compound	space group	case	method	remark	result	measured
rhombohedral Sr2NI(10-14) slab	R-3m	-	r2SCAN+rVV10	-	IP 3.47 eV	-
rhombohedral InZnSbSe	R3m	-	HSE06+D3	-	total magnetic moment per atom 0.00 Bohr magnetons per atom	-
triclinic W2Bi3SbO12	P1	-	HSE06	-	theoretical E_g 2.80 eV	-
hexagonal Al6CoGe2	P-62m	-	r2SCAN+rVV10	-	ρ 4.32 g/cm3; ΔE vs. competing phases 57 meV atom⁻¹; energy of cohesion 4.06 eV atom⁻¹; N(E_F) 0.17 per eV per atom	-
orthorhombic AuMg6	Cmcm	-	r²SCAN	-	ΔH_f -0.23 eV atom⁻¹	-
hexagonal LaCO3F	P-62m	-	r2SCAN+rVV10	-	mean atomic volume 12.3 Å³/atom	-
tetragonal CuNi4Co2	I4/mmm	-	r²SCAN	-	compression modulus 213 GPa	-
triclinic Fe8Sr12O27	P-1	-	r2SCAN+U	the magnetic order is undecided	total magnetic moment per atom 0.72 Bohr magnetons per atom	-
monoclinic InLiSi2O6	C2/c	-	r²SCAN	-	mean atomic volume 11.3 Å³/atom	volume = 11.19 Å³/atom (diffraction)
orthorhombic S	Pnnm	-	HSE06+D3	-	total magnetic moment per atom 0.00 Bohr magnetons per atom	-
trigonal In2Mg2Se5	P-3m1	compare: mixture	PBEsol	-	V_PBEsol 25.57 Å³/atom; PBEsol formation energy -0.834 eV atom⁻¹	-
Zr3Ni3Sb4	I-43d	-	r²SCAN	-	mean atomic volume 18.8 Å³/atom	volume = 18.60 Å³/atom (295 K, diffraction)
tetragonal Ga2GeS	I-42d	-	r²SCAN	-	lattice thermal conductivity κ_a at 300 K from r2SCAN BTE calculations 9.35 W/(m·K); lattice thermal conductivity along the b axis at 300 K (BTE, r2SCAN) 9.35 W/(m·K); κ_ph ∥ c (300 K, BTE, r2SCAN) 9.37 W/(m·K); κ-weighted median phonon MFP (r2SCAN, BTE, 300 K) 109.3 nm; mean κ_lat at 300 K with no phonon–isotope scattering (r2SCAN phonon BTE) 9.52 W/(m·K); Γ_4ph/Γ_total of heat-carrying phonons at 300 K (r2SCAN, BTE) 7.9 %	-
CoTiO3	R-3	-	r²SCAN	-	compression modulus 197 GPa	-
monoclinic TaMgLaCaO6(1 1 1) slab	P21	-	r²SCAN	-	surface energy 1.36 J/m²	-
triclinic SrUO8Se2	P-1	-	HSE06+D3	-	mean atomic volume 15.8 Å³/atom	volume = 16.19 Å³/atom (diffraction)
orthorhombic InYS3	Pnma	element: In	r²SCAN	-	minimum frequency of the Γ-point optical and cell-doubling zone-boundary phonons (r2SCAN) -42 1/cm	-
monoclinic Sn5Se7	P21/m	-	r²SCAN	-	ρ 4.82 g/cm3; ΔE vs. competing phases 25 meV atom⁻¹; energy of cohesion 3.25 eV atom⁻¹	-
IrBi2	P21/c	-	r2SCAN+rVV10	-	plasma frequency along the a axis 1.01 eV; plasma frequency along the b axis 1.28 eV; plasma frequency for light polarized along c 1.27 eV; max. eigenvalue of the ω_p tensor 1.29 eV	-
monoclinic Ga2InP3	Cc	-	r²SCAN	-	high-frequency dielectric constant ε_∞ (r2SCAN) 9.50	-
cubic TbLiRb2Cl6(1 1 0) slab	Fm-3m	-	r²SCAN	-	surface energy 0.21 J/m²	-
tetragonal CrTi4Te2	I4/mcm	-	r²SCAN	-	compression modulus 88 GPa	-
ScIr3B	Pm-3m	-	the Boltzmann equation for a metal (on r2SCAN's electron-phonon coupling, with PBEsol's spin-orbit correction)	-	conduction-electron mean free path at 300 K calculated with r2SCAN plus any correction for spin-orbit interaction 4.7 nm; phonon-limited electrical resistivity at 300 K (r2SCAN, including any spin-orbit correction) 31.44 uOhm cm; r2SCAN resistivity of a square wire of width 8 nm at 300 K, including any spin-orbit correction 49.9 uOhm cm; Drude relaxation time at 300 K (r2SCAN, with any spin-orbit correction) 9.7 fs; resistivity along the most resistive direction divided by that along the least resistive (r²SCAN, any spin-orbit correction included) 1.00; electrical resistivity due to phonon scattering at 300 K in the direction of highest conductivity (r²SCAN plus any spin-orbit coupling correction) 31.44 uOhm cm	-
triclinic MoLuO4	P-1	-	r²SCAN	-	G-modulus 60 GPa; E 152 GPa	-
tetragonal BeZnTe2	P-4m2	-	AMSET without the carriers' screening of phonons (r2SCAN's bands fitted to HSE06's, with spin-orbit coupling)	-	thermoelectric power from AMSET for 10¹⁹ electrons/cm³ at 600 K -286 μV/K; electron POP scattering rate at 600 K (undoped crystal) 66.5 per ps; polar optical phonon (POP) fraction of intrinsic electron scattering at 600 K 94 %; electron conductivity σ_n at 600 K (10¹⁹ electrons/cm³, AMSET) 70 S/cm	-
hexagonal GaS	-	-	r2SCAN+rVV10	-	mean longitudinal optical phonon energy ħω_LO 43 meV; static dielectric constant used in the polaron calculation 8.0	-
monoclinic ordered ZnSnSb1.5As0.5(1 1 0) slab	C2	-	r2SCAN+rVV10	may be polar	surface energy 0.73 J/m²	-
In3AlP4	I-42m	carriers: holes	full matrix elements in PBEsol, on HSE06's bands	-	μ_h from full matrix elements 150 cm²/Vs	-
Ca2Ga4Si5O18	Cccm	-	r²SCAN	-	G-modulus 43 GPa; E 115 GPa	-
tetragonal Mn6Mg2CN	P4/mmm	-	r²SCAN	-	ρ 5.03 g/cm3; ΔE vs. competing phases 91 meV atom⁻¹; energy of cohesion 3.70 eV atom⁻¹; N(E_F) 0.34 per eV per atom	-
tetragonal Ga2AgNaO4	I-4	-	r2SCANh	-	mean atomic volume 13.2 Å³/atom	-
Ti2ZnC	P63/mmc	-	r²SCAN	-	ρ 5.25 g/cm3; ΔE vs. competing phases 62 meV atom⁻¹; energy of cohesion 5.23 eV atom⁻¹; N(E_F) 0.51 per eV per atom	-